First-principles data

cubic Ta3Zr in Fm-3m; PBEsol; bulk modulus B 173 GPa
monoclinic MoO4Pd in P2/c; LDA (remark: doubtful: it includes the strain energy of another functional's geometry); E_form -1.62 eV per atom
LiLa2NbO6 in R3; MACE-MPA-0 (machine-learned potential); volume 13.3 Å³/atom
VSn3S7Te in P3m1; rev-vdW-DF2; magnetic moment 0.09 μ_B/atom
monoclinic ordered In0.6Al0.4P0.2Sb0.8 in C2, biaxially strained by -3% in the (001) plane; GW (G₀W₀@r²SCAN); theoretical band gap 1.26 eV
orthorhombic Cu2GeSe3 in Cmc2_1; PET-OMat-S (machine-learned potential); E_form -0.24 eV per atom [experiment: Cu2GeSe3 (Cc): formation enthalpy -170 kJ/mol, or -0.3 eV per atom (at 298 K, by electromotive force measurements)]
Ta3Mn8Hg in P3m1; PBEsol; theoretical band gap 0.00 eV
trigonal ordered NbTe0.25S1.75 in P3m1, [11-20]–[0001] shear strain: +2.25%; rev-vdW-DF2; electronic DOS in a window of about ±0.4 eV centered on the Fermi energy 0.537 states/eV per atom; ΔE vs. the undeformed cell 0.519 meV/atom; τ_shear 0.365 GPa
D022 Pd3Ta, biaxially strained by +0.5% in the (110) plane; r2SCAN; electronic DOS in a window of about ±0.2 eV centered on the Fermi energy 0.342 states/eV per atom; average v_F 5.537 10⁵ m/s; ΔE vs. the undeformed cell 1.011 meV/atom; mean in-plane normal stress in the tension-positive convention 2.058 GPa
NiCu2Sn4 in C2/m; HSE06; E_form -0.09 eV per atom
rhombohedral Mg7S5Se2 in R-3m, -2.4% biaxial strain in (0001), no Poisson relaxation; HSE06; theoretical lowest direct bandgap 3.929 eV; ΔE vs. the undeformed cell 13.26 meV/atom; mean in-plane normal stress in the tension-positive convention -5.070 GPa
tetragonal AlF6K3 in I4/mmm; LDA; effective mass of electrons 0.58 m0
tetragonal IrTi8 in I4/mmm; r2SCAN; electronic DOS in a window of about ±0.2 eV centered on the Fermi energy 1.680 states/eV per atom
hexagonal CeFO in P6_3/mmc; r2SCAN; magnetic moment 0.33 μ_B/atom
TiTa2Mo in P42/mmc; rMS-RPBEl; electronic DOS in a window of about ±0.4 eV centered on the Fermi energy 1.314 states/eV per atom
rhombohedral C5Nb2Ta2Ti in R3m, pressure: 8 GPa; PET-MAD-S 1.6 (machine-learned potential); volume 10.7 Å³/atom